First-principles data

According to rev-vdW-DF2, Bi2SbGaTe6 (Cm) (+1% biaxial strain in the (100) plane) has an atomic volume of 32.8 A^3/atom.
At the GFN1-xTB (tight binding) level, AlGa₄InAs₆ (#156) shows an atomic volume of 23.7 A^3/atom.
According to PET-OMAD-S+D3(BJ) (machine-learned potential), WS₂ (#194) ((0001) biaxial strain, ε = +0.8%) has an atomic volume of 16.7 A^3/atom. Measurements on unstrained WS2 (P63/mmc) find a volume of 17.68 Å³/atom (diffraction).
At the DFT (r2SCAN) level, Ti (#225) shows an atomic volume of 17.4 A^3/atom. In the lab, Ti (P63/mmc) shows a volume of 17.66 Å³/atom (diffraction).
At the DFT (PBEsol) level, SnZrS₂Se₂ (#5) (+3% [010] uniaxial strain) (remark: doubtful: it relaxed to a cell whose proportions differ from the given one's by over 8%) shows an atomic volume of 29.1 A^3/atom.
According to DFT (PBE), BaNiGe (Pnma) has an atomic volume of 25.4 A^3/atom. As measured, it has a volume of 25.03 Å³/atom (293 K, diffraction).
According to DFT (PBE), HfMgSi₂O₇ (#5) ((010) biaxial strain, ε = -1.2%) has an atomic volume of 11.6 A^3/atom.
According to DFT (LDA), Al₂GaSbAs₂ (#119) has an atomic volume of 24.3 A^3/atom.
According to PET-OMat-S (machine-learned potential), HgPb₅STe₅ (#8) has an atomic volume of 40.6 A^3/atom.
According to DFT (PBEsol), Cr₂CN (#187) ((101̄0) biaxial strain, ε = +1.2%) has an atomic volume of 8.1 A^3/atom.
At the PET-OMAD-S (machine-learned potential) level, BiAg₂PS₄ (#12) shows an atomic volume of 19.0 A^3/atom.
At the Stillinger-Weber (force field) level, ZnCd₃S₂Se₂ (#160) shows an atomic volume of 24.7 A^3/atom.